Computed values

LDA gives AlF3 (aluminum fluoride) [Cmmm] (compare: structure) a band gap calculated within the local density approximation of 7.64 eV. Experimentally, AlF3 (R-3c) has a band gap of 11.0 eV (approximate value).
r²SCAN predicts that Ta5Ge3 [I4/mcm] has a shear modulus of 118 GPa and a modulus of elasticity in tension of 300 GPa.
r2SCAN+rVV10 gives TaO2F (tantalum dioxyfluoride) [P21/c] a volumetric mass density of 7.82 g/cm3 and a cohesion energy of 6.97 eV atom⁻¹.
PBE gives Ga2Te2Se [Cc] a volumetric mass density of 5.16 g/cm3, an energy relative to the most stable decomposition products of 29 meV/atom and a cohesion energy of 2.93 eV atom⁻¹.
r²SCAN predicts that half-Heusler MgCuSb has a K0 of 75 GPa.
r²SCAN predicts that Mn5Co2Ga [Pmn21] has a magnetic moment of 0.74 Bohr magnetons per atom.
r²SCAN gives LuMn4Si2H2 [P42/mnm] a cell volume per atom of 11.6 Å^3/atom.
r²SCAN gives U5CS3 [P63/mcm] a first-step mass gain due to Fe uptake of 36.6 %.
r²SCAN gives NaZr2TiF11 [C2/m] a volumetric mass density of 3.49 g/cm3 and an energy relative to the most stable decomposition products of 18 meV/atom.
r2SCAN+rVV10 predicts that K2PdS6 [P42/m] has a magnetic moment of 0.00 Bohr magnetons per atom.
r2SCAN+U predicts that AlCrTaO6 [P42nm] has a volumetric mass density of 6.56 g/cm3.
HSE06 gives Hg4Se3S [Pm] a calculated band-gap energy of 1.69 eV.
HSEsol gives CsNaS [P4/nmm] a formation energy from the elements of -1.20 eV atom⁻¹.
r²SCAN predicts that La2Co5 [R-3m] has a cell volume per atom of 18.9 Å^3/atom.
HSE06 predicts that K5AgAs2 [P63/mmc] has a calculated band-gap energy of 0.99 eV.
r²SCAN predicts that LiNdCd2 [Fm-3m] (remark: 4f levels left out) has a calculated band-gap energy of 0.00 eV.
r²SCAN predicts that TiPdBe2 [P63/mmc] has a cell volume per atom of 12.0 Å^3/atom.
r²SCAN gives V2OS2 [I4/mmm] a magnetic moment of 0.00 Bohr magnetons per atom.
r2SCAN+U predicts that RbCrICl2 [P42/mcm] has a cell volume per atom of 31.1 Å^3/atom.
r²SCAN predicts that Ca3LuSi6 [Amm2] has a cell volume per atom of 20.8 Å^3/atom.
r²SCAN predicts that Sr3P2 (strontium phosphide) [Pnma] has a volumetric mass density of 3.55 g/cm3, an energy relative to the most stable decomposition products of 24 meV/atom and a cohesion energy of 3.68 eV atom⁻¹. When Sr3P2 (phase not stated) is measured, the density is 2.68 g/cm³.
a learned potential, on a structure that the potential relaxed and DFT didn't predicts that ZrPd2Zn [P63/mmc] has a MLIP-relaxed volume (no DFT relaxation) of 16.68 Å^3/atom, a MLFF formation energy E_form of the MLFF-optimised structure without DFT re-optimisation of -0.696 eV atom⁻¹ and a MLIP energy above competing phases (MLIP-relaxed structure, no DFT relaxation) of 36 meV/atom.
r²SCAN predicts that YFe3Si2 [P6/mmm] has a highest magnetic moment on any atom of 2.29 Bohr magnetons, a magnetization of 0.00 T, a magnitude of the spin polarisation P at the Fermi energy of 0.0 % and an energy of the lowest non-ferromagnetic order relative to the ferromagnetic state of -91.6 meV per magnetic atom.
r²SCAN predicts that cubic perovskite CsYbF3 has a cell volume per atom of 19.4 Å^3/atom.
r²SCAN predicts that La2ThPt3Ge3 [Amm2] has a formation energy from the elements of -1.18 eV atom⁻¹.
r2SCAN+rVV10 predicts that SrPbMnO4 [I4mm] has a magnetic moment of 0.00 Bohr magnetons per atom.
r2SCAN+rVV10 predicts that AlSb2Te2BrCl4 [C2/c] has a formation energy from the elements of -1.04 eV atom⁻¹.
r²SCAN predicts that CsFeO2 [P212121] has a highest magnetic moment on any atom of 3.48 Bohr magnetons, a magnetization of 0.00 T and an energy of the lowest non-ferromagnetic order relative to the ferromagnetic state of -495 meV per magnetic atom. When CsFeO2 (Pbca) is measured, the ordered moment is 3.9 μB (for Fe, neutron powder diffraction).
r2SCAN+U predicts that LiFe2OF5 [I41md] has a volumetric mass density of 3.93 g/cm3 and an energy relative to the most stable decomposition products of 2 meV/atom.
r²SCAN predicts that LiPF6 (lithium hexafluorophosphate) [P-31c] has a formation energy from the elements of -2.95 eV atom⁻¹. As measured, LiPF6 (R-3) has a formation enthalpy of -2296 kJ/mol, or -2.975 eV/atom (298.15 K).
HSE06 gives RuP4H4 [C2221] a calculated direct band gap of 2.89 eV.
r²SCAN predicts that NaFe2O2N [P21] has a cell volume per atom of 12.7 Å^3/atom.